Simulation summary

crystal; symmetry; system; functional; remark; result; experiment
monoclinic GeSi₂; C2/m; -3% isotropic strain within the (001) plane; PW91; -; volume 20.9 Å³ per atom; -
cubic Mg₂Sn; -; under 0.5 GPa pressure; DFT-LDA; without LO-TO splitting; top optical phonon 225 cm⁻¹; Mg2Sn (antifluorite, Fm-3m) at ambient pressure: highest zone-centre phonon 221 cm⁻¹ (ceramic, 300 K, Raman spectroscopy)
tetragonal BaHfS₃; P4mm; -; PET-OMAD-S+D3(BJ) (machine-learned potential); -; lowest optical phonon at the zone centre (negative if imaginary) 47.67 cm⁻¹; -
orthorhombic O₂Si; Pna2₁; +1.2% strain applied along the [001] axis; mBJ; -; theoretical smallest direct gap 8.707 eV; unstrained O2Si (P42/mnm): optical gap 8.75 eV (single crystal, 290 K, optical absorption threshold)
In2SeS; R3m; -; r2SCAN+D3(BJ); -; hole mass (harmonic mean over directions) 0.311 m_e; -
rhombohedral Al₂AsP; R3̄m; -; revPBE+D3(BJ); -; lowest optical phonon at the zone centre (negative if imaginary) 160.6 cm⁻¹; -
rhombohedral C₂CaHgO₆; R3̄; -; r2SCAN meta-GGA; -; energy of formation -1.75 eV per atom; -
hexagonal CrS₄Ta; P6̄m2; -; rev-vdW-DF2; -; bulk modulus 55 GPa; -
cubic O₆SnSr₂Ti; Fm3̄m; +3% strain along [110], no Poisson relaxation; rigid-ion Morse (force field); -; "energy relative to the unstrained cell 9.814 meV/atom; uniaxial stress, positive in tension 7.971 GPa"; -
monoclinic MoS₄Te₄W₃; Pm; -; vdW-DF-C09; -; theoretical band gap 0.00 eV; -
zinc-blende CdTe; F-43m; -2% biaxial strain in the (001) plane; DFT (PBEsol); -; "density 5.906 g/cm³; mean distance to the nearest neighbour 2.800 Å; shortest distance from Cd to its first shell of neighbours 2.800 Å; longest distance from Cd to its first shell of neighbours 2.800 Å; strain normal to the (001) plane 2.675 %"; unstrained CdTe (F-43m): density 5.85 g/cm³ (polycrystal, hot-pressed)
cubic TaZr; Pm3̄m; -; PET-OMat-S (machine-learned potential); -; bulk modulus 116 GPa; -
rhombohedral InP₃; R3̄m; under 2 GPa pressure; DFT (PBE); -; volume 20.0 Å³ per atom; InP3 (R-3m) at ambient pressure: volume 19.79 Å³/atom (diffraction)
Mg2GeO2Te2; Cm; -; MACE-MPA-0 (machine-learned potential); -; energy of formation -1.30 eV per atom; -
monoclinic PtSi₄TiZr₂; Pm; -3% isotropic strain within the (001) plane; DFT (PBEsol); doubtful: the average over energy may be far from the value at the Fermi level itself, and can even change the other way; density of states within about 0.2 eV of the Fermi level 0.469 states/eV per atom; -
hexagonal N₆Nb₄TaV; P6̄; -1% strain applied along the [11̄00] axis; r2SCAN meta-GGA; -; volume 11.0 Å³ per atom; -
orthorhombic AuCu₃Sn₄; Pmma; -1% isotropic strain within the (001) plane; DFT (PBEsol); -; theoretical band gap 0.00 eV; -
orthorhombic CoFeS₂; Imm2; -; MACE-MPA-0 (machine-learned potential); without LO-TO splitting; top optical phonon 294 cm⁻¹; -
tetragonal GeS₂SiZr₂; P4̄m2; +1.6% isotropic strain within the (001) plane; PET-OMat-S (machine-learned potential); -; lowest optical phonon at the zone centre (negative if imaginary) 122.7 cm⁻¹; -
rhombohedral BiGe₂S₅Sb; R3m; +4.5% strain applied along the [11̄00] axis; rev-vdW-DF2; -; volume 23.9 Å³ per atom; -
rhombohedral C₃Si₇; R3m; +0.75% isotropic strain within the (0001) plane; BLYP; -; volume 14.9 Å³ per atom; -
MgZnO2; P3m1; -; revPBE; -; energy of formation -2.08 eV per atom; -
C; Fd-3m; -; GW (G₀W₀@PBE); -; theoretical band gap 5.52 eV; band gap 5.47 eV (diamond)
HfTiGe2O8; C222; -; DFT (PBEsol); -; energy of formation -2.46 eV per atom; -
MnFeBr4; -; sheet, +4% uniaxial strain in its plane, at right angles to a shortest lattice vector, other dimensions held; DFT (PBE); -; "density of states at the Fermi level 0.787 states/eV per atom; spin polarisation near the Fermi level -100 %; largest spin moment on one atom 4.438 μB"; -
L21 MgNi₂Sn; -; -; MACE-MPA-0 (machine-learned potential); -; bulk modulus 117 GPa; -
monoclinic AlKO₈V₃; Cm; -; PBE+U; -; volume 11.2 Å³ per atom; -
antifluorite K₂O; Fm3̄m; -1.6% strain applied along the [111] axis; PET-OMAD-S (machine-learned potential); -; "energy relative to the unstrained cell 0.385 meV/atom; uniaxial stress, positive in tension -0.356 GPa"; -
AlB12C2; R-3m; -; r2SCAN meta-GGA; -; density of states within about 0.4 eV of the Fermi level 0.131 states/eV per atom; -
Fe2Co3Pd3; P4mm; -; DFT (PBEsol); -; "density 10.21 g/cm³; mean distance to the nearest neighbour 2.505 Å; lattice constant a 3.711 Å; lattice constant c 7.176 Å; mean distance from the Pd site to its 12 nearest neighbours 2.654 Å"; -
monoclinic GeO₇Sc₂Si; Cm; +0.8% isotropic strain within the (010) plane; HSE06 hybrid DFT; -; theoretical band gap 6.35 eV; -
hexagonal Au₅Na; P6/mmm; -; r2SCAN meta-GGA; -; theoretical band gap 0.00 eV; -